First-principles data

| Compound | Symmetry | Case | measured | Method | Result |
|---|---|---|---|---|---|
| intermetallic RhBi$_3$ | Pnma | - | density 11.34 g/cm³ (powder, 293 K, annealed at 250 C, immersion in CCl4) | r²SCAN+rVV10 | density ρ 11.24 g/cm³; E$_{hull}$ (compound itself excluded from the hull) 41 meV/atom; E$_{coh}$ 3.50 eV/atom; N(E$_F$) 0.52 per eV per atom |
| nickel lead phosphide Ni$_{21}$Pb$_2$P$_6$ | Fm$\bar{3}$m | no spin | - | r²SCAN | average volume per atom 12 A^3/atom |
| copper magnesium tin telluride Cu$_2$MgSnTe$_4$ | I$\bar{4}$2m | - | - | HSE06 with spin-orbit coupling where it matters, averaged at 300 K, over all directions | direction-averaged hole mass from HSE06 0.47 mₑ |
| Au$_9$Ge$_2$O$_8$(NO$_3$) | P1 | - | - | r²SCAN | density ρ 9.91 g/cm³; E$_{hull}$ (compound itself excluded from the hull) 217 meV/atom; E$_{coh}$ 3.58 eV/atom |
| yttrium aluminum selenide YAlSe$_3$ | Pm | - | - | r²SCAN+rVV10 | E$_{form}$ -1.6 eV/atom |
| copper scandium sulfide CuScS$_2$ | P3m1 | neutral vacant S site ($\mathrm{Va_{S}}$) | - | r²SCAN | ΔM$_{tot}$ per vacancy 0.00 Bohr magnetons |
| bismuth oxytelluride (Bi$_2$O$_2$Te) | I4/mmm | (112) facet | - | r²SCAN+rVV10 | ionization potential 4.8 eV |
| calcium yttrium scandium oxide CaYScO$_4$ | Pnma | - | - | HSE | calculated minimum vertical gap between the valence and conduction bands 5.21 eV; calculated E$_g$^SOC 5.21 eV; density ρ 4.48 g/cm³; E$_{hull}$ (compound itself excluded from the hull) 35 meV/atom |
| Ba$_4$O$_3$(OH)$_2$ | P$\bar{3}$m1 | - | - | HSE | calculated minimum vertical gap between the valence and conduction bands 3.86 eV |
| CsAsSe$_2$ | P2$_1$/c | - | - | r²SCAN | r2SCAN electronic dielectric constant 5.45 |
| Y3Pd2Si3 | Cmcm | - | - | r²SCAN | average volume per atom 20 A^3/atom |
| intermetallic DyCr$_4$Al$_8$ | I4/mmm | - | - | r²SCAN+rVV10 | density ρ 4.66 g/cm³; E$_{hull}$ (compound itself excluded from the hull) -1 meV/atom; N(E$_F$) 0.28 per eV per atom |
| lead indium hafnium oxide Pb$_7$In$_{16}$HfO$_{40}$ | Fmm2 | - | - | r²SCAN | density ρ 7.15 g/cm³; E$_{hull}$ (compound itself excluded from the hull) 48 meV/atom; E$_{coh}$ 4.36 eV/atom |
| strontium gallium germanide Sr$_2$Ga$_7$Ge | P$\bar{4}$m2 | - | - | r²SCAN+rVV10 | E$_{form}$ -0.5 eV/atom |
| Ti6HgBi | Pm-3 | - | - | r²SCAN | magnetic moment per atom 0.0 μB/atom |
| Ba$_{16}$MnSc$_7$Mo$_8$O$_{48}$ | Fm$\bar{3}$m | - | - | r²SCAN+U | density ρ 6.18 g/cm³; E$_{hull}$ (compound itself excluded from the hull) -2 meV/atom |
| Sr5Al10Si14O48 | P1 | - | - | HSE | average volume per atom 14 A^3/atom |
| barium iron oxide Ba$_3$Fe$_2$O$_6$ | I4/mmm | - | - | r²SCAN | modulus of elasticity in shear 48 GPa; elastic modulus 125 GPa |
| rubidium tin telluride RbSnTe$_3$ | P$\bar{1}$ | - | - | HSE | calculated minimum vertical gap between the valence and conduction bands 1.38 eV |
| pyrochlore Tl$_2$Mn$_2$O$_7$ | - | - | optical gap 1.6 eV (polycrystal, 295 K, interband onset of optical conductivity) | r²SCAN | calculated bandgap 0.0 eV |
| barium titanium nitride Ba$_7$TiN$_6$ | Pbcn | - | - | r²SCAN+rVV10 | magnetic moment per atom 0.0 μB/atom |
| sodium palladium fluoride Na$_2$PdF$_5$ | C2/m | - | - | r²SCAN+rVV10 | modulus of elasticity in shear 13 GPa; elastic modulus 36 GPa |
| In$_2$SbHSe$_2$ | P2$_1$/m | no spin | - | r²SCAN+rVV10 | E$_{form}$ -0.3 eV/atom |
| intermetallic Ca$_2$Mg$_{12}$Pt$_7$ | P$\bar{6}$ | neutral vacant Mg site ($\mathrm{Va_{Mg}}$) | - | r²SCAN | ΔM$_{tot}$ per vacancy 0.00 Bohr magnetons |